## Cs2HgTe2 (Pbam, No. 55)
r²SCAN results
remark: doubtful: it includes the strain energy of another functional's geometry
formation energy from the elements: -0.94 eV/atom

## rock-salt ZrN (Fm-3m)
AM05 results
near-Fermi-level density of states (DOS, window half-width ≈ 0.2 eV): 0.320 states/eV per atom
Fermi-surface average of vF: 10.58 10⁵ m/s
G_Hill: 163.4 GPa
polycrystalline Young's modulus (Hill): 408.1 GPa
second-order elastic constant C11: 590.7 GPa
second-order elastic constant C12: 110.2 GPa
measured: shear modulus 159 GPa (NaCl type), Young's modulus 510 GPa (fcc), C11 471 GPa (295 K, neutron scattering), C12 88 GPa (295 K, neutron scattering)

## In2GaN3 (P3m1, No. 156)
PET-MAD-S 1.6 (machine-learned potential) results
mean atomic volume: 14.2 Å3/atom

## ZrSnSe4 (I-4, No. 82), +3% isotropic strain within the (110) plane
r²SCAN results
theoretical E_gap: 1.10 eV